Simulation summary

Crystal	Space group	System	Functional	Remark	Longitudinal speed of sound in a polycrystal [km/s]	Transverse speed of sound in a polycrystal [km/s]	Elastic Debye temperature [K]	lab value
Ti3InN4	Pm-3m	on the lattice of Hf3InN4	MACE-MPA-0 (machine-learned potential)	-	6.455	3.693	534.3	-
GeRu	Pm3̄m, no. 221	-	GGA-PBEsol	-	5.705	2.796	392.6	-
cubic magnesium stannide	-	constrained to the Mg₂Pb lattice	WC	-	4.569	2.753	304.0	unstrained Mg2Sn (Fm-3m): Debye temperature = 340 K (from elastic constants, from measured elastic constants)
Al₃AsGa₃P₅	Pmm2, no. 25	-	GGA-PBE	-	6.454	3.756	447.5	-
As₂Ga₅P₂Sb	Imm2, no. 44	-	GGA-PBEsol	-	5.058	2.933	342.2	-
barium selenide	Fm3̄m, no. 225	constrained to the BaTe lattice	PET-OMat-S (machine-learned potential)	-	2.788	1.810	166.7	-
cubic titanium dihydride	-	-	MACE-MPA-0 (machine-learned potential)	doubtful: the cell is unstable against strain in DFT	7.983	4.077	707.8	-
NiCu3	Pm-3m	-	GGA-PBE	-	4.986	2.391	353.0	-
zincblende cadmium telluride	-	-	PET-OMAD-S (machine-learned potential)	-	3.178	1.522	156.9	longitudinal speed of sound = 3.4 km/s (zincblende, 300 K), transverse speed of sound = 1.7 km/s (zincblende, 300 K), Debye temperature = 163 K (sphalerite, 0 K)
V4N	Pm-3m	-	PET-MAD-S 1.6 (machine-learned potential)	-	6.049	1.243	184.9	-
AlPt₃	Pm3̄m, no. 221	-	MACE-MPA-0 (machine-learned potential)	-	4.551	2.265	306.2	-
rocksalt gallium(III) nitride	-	-	PET-OMat-S (machine-learned potential)	-	7.341	4.291	662.7	GaN (P63mc): longitudinal speed of sound = 7.8 km/s (from the single-crystal elastic constants), transverse speed of sound = 4.44 km/s (from the single-crystal elastic constants), Debye temperature = 600 K (298 K)
FePt₃	Pm3̄m, no. 221	constrained to the Ni₃Fe lattice	SevenNet-0 (machine-learned potential)	-	8.083	1.374	210.1	-
rocksalt manganese monosulfide	-	-	LDA	not the ground state; doubtful	5.494	3.379	464.5	Debye temperature = 420 K (NaCl structure, from elastic constants, from measured elastic constants)
niobium phosphide	Fm3̄m, no. 225	-	MACE-MPA-0 (machine-learned potential)	-	5.962	3.376	451.3	-
AlCo₄W	F4̄3m, no. 216	-	PET-OMat-S (machine-learned potential)	-	5.792	3.037	444.2	-